First-principles data

tetragonal K5PdO2Br (space group P4/mmm, tetragonal), neutral Br_{Pd} center, 36-atom supercell
functional: DFT-LDA
computed widest gap near the Fermi level: 0.387 eV
computed gap between filled and empty levels: 0.000 eV

trigonal ScAl2N3 (space group P3m1, trigonal), neutral V_{Sc} center (site 2 of 2), 48-atom supercell
functional: HSE
computed widest gap near the Fermi level: 1.341 eV
computed gap between filled and empty levels: 0.853 eV
largest spin moment on one atom: 0.627 μB

trigonal ordered Ga0.25Al0.75P0.5As0.5 (space group P3m1, trigonal), neutral As_{P} center (next to 4 Al), 32-atom supercell
functional: DSH
computed widest gap near the Fermi level: 2.269 eV
computed gap between filled and empty levels: 2.269 eV

rhombohedral In2Ga4P5As (space group R3, rhombohedral)
functional: HSE
computed widest gap near the Fermi level: 1.690 eV
computed gap between filled and empty levels: 1.690 eV

orthorhombic CsTe (space group Pbam, orthorhombic), Se_{Te} center, 1 out of 16
functional: HSE
computed widest gap near the Fermi level: 1.837 eV
computed gap between filled and empty levels: 1.837 eV

rhombohedral ordered In0.2Al0.8P0.2As0.8 (space group R3m, rhombohedral)
functional: DSH
computed widest gap near the Fermi level: 1.631 eV
computed gap between filled and empty levels: 1.631 eV

trigonal KAg3CdC6N6 (space group P312, trigonal), neutral Cd_{i} center, 34-atom supercell
functional: HSE
computed widest gap near the Fermi level: 1.887 eV
computed gap between filled and empty levels: 1.452 eV

orthorhombic lanthanum yttriate (space group Pnma, orthorhombic)
functional: r²SCAN
computed widest gap near the Fermi level: 4.969 eV
computed gap between filled and empty levels: 4.969 eV

rhombohedral ordered ZnS0.25Se0.25Te0.5 (space group R3m, rhombohedral), Br_{Se} center (site 2 of 2), 1 out of 6
functional: HSE
remark: doubtful
computed widest gap near the Fermi level: 0.978 eV

monoclinic InGa3Al2N6 (space group P2, monoclinic), neutral In_{Ga} center (site 1 of 2), 24-atom supercell
functional: DD-PBE0
computed widest gap near the Fermi level: 2.993 eV
computed gap between filled and empty levels: 2.993 eV

corundum-type diindium trisulfide, Cu_{In} center, 1 out of 12
functional: r²SCAN+rVV10
computed widest gap near the Fermi level: 0.506 eV
computed gap between filled and empty levels: 0.389 eV
experimental value: undoped In2S3 (I41/amd): band gap = 2.12 eV (powder, optical characterisation)

monoclinic Mg2Sn3ZnO6 (space group Pm, monoclinic), neutral V_{Mg} center (site 1 of 2), 24-atom supercell
functional: rev-vdW-DF2
computed widest gap near the Fermi level: 1.066 eV
computed gap between filled and empty levels: 0.000 eV

SnGe2STe2 (space group P3m1), Pb substituting for Ge (next to 3 S and 3 Te), 1 in 8
functional: HSE
computed widest gap near the Fermi level: 0.828 eV
computed gap between filled and empty levels: 0.828 eV

trigonal ordered Mg0.25Zn0.75S (space group P3m1, trigonal), Bi_{S} center (site 8 of 8), dopant: Bi, 4.17%
functional: HSE
remark: doubtful: a hybrid seldom loses a moment, so this one has probably kept a false state from its start
computed widest gap near the Fermi level: 1.853 eV
computed gap between filled and empty levels: 0.000 eV
net spin moment of the cell: 0.000 μB
largest spin moment on one atom: 0.000 μB
experimental value: Mg0.25Zn0.75S (alloy, P63mc): band gap = 3.95 eV (film, 300 K, optical transmission)

Zn2GeSiN4 (space group I-4), In substituting for Ge, 1 in 4
functional: r²SCAN
computed widest gap near the Fermi level: 2.421 eV
computed gap between filled and empty levels: 0.000 eV

tetragonal Ag2HgO4 (space group I41/a, tetragonal), Zn_{Ag} center, 1 out of 8
functional: HSE
computed widest gap near the Fermi level: 1.204 eV
computed gap between filled and empty levels: 1.204 eV
net spin moment of the cell: 1 μB
largest spin moment on one atom: 0.228 μB

tetragonal K2BeGeTe4 (space group I-4, tetragonal), neutral V_{Te} center, 32-atom supercell
functional: HSE
computed widest gap near the Fermi level: 1.550 eV
computed gap between filled and empty levels: 1.550 eV

β-NaFeO2-type magnesium silicon nitride
functional: r²SCANh
computed widest gap near the Fermi level: 5.565 eV
computed gap between filled and empty levels: 5.565 eV
experimental value: band gap = 5.6 eV (wurtzite-type superstructure, orthorhombic, powder, X-ray absorption and emission spectroscopy)

Ga3AlN4 (space group I-42m)
functional: DD-r²SCANH
computed widest gap near the Fermi level: 4.122 eV
computed gap between filled and empty levels: 4.122 eV
experimental value: Ga3AlN4 (alloy, P63mc): band gap = 3.95 eV (film, 106 nm, 300 K, spectroscopic ellipsometry)

trigonal ordered WS0.5Te1.5 (space group P-3m1, trigonal), Mo_{W} center (next to 6 Te), 1 out of 12
functional: HSE
computed widest gap near the Fermi level: 0.417 eV
computed gap between filled and empty levels: 0.417 eV

CsTe4 (space group P21/c), neutral Cs vacancy, 40-atom cell
functional: GGA-PBEsol
computed widest gap near the Fermi level: 0.211 eV
computed gap between filled and empty levels: 0.000 eV

orthorhombic ordered In0.25Al0.75As0.75Sb0.25 (space group Amm2, orthorhombic), neutral V_{Al} center (next to 2 As and 2 Sb), 32-atom supercell
functional: HSE
computed widest gap near the Fermi level: 0.225 eV
computed gap between filled and empty levels: 0.000 eV

Pb7SSe2Te4 (space group P1), As substituting for Te (site 4 of 4), 1 in 8
functional: DFT-LDA
computed widest gap near the Fermi level: 0.212 eV
computed gap between filled and empty levels: 0.000 eV

trigonal ordered HfSnS1.5Se2.5 (space group P3m1, trigonal), As_{Se} center (site 3 of 5), 1 out of 15
functional: HSE06+D3(BJ)
computed widest gap near the Fermi level: 0.665 eV
computed gap between filled and empty levels: 0.000 eV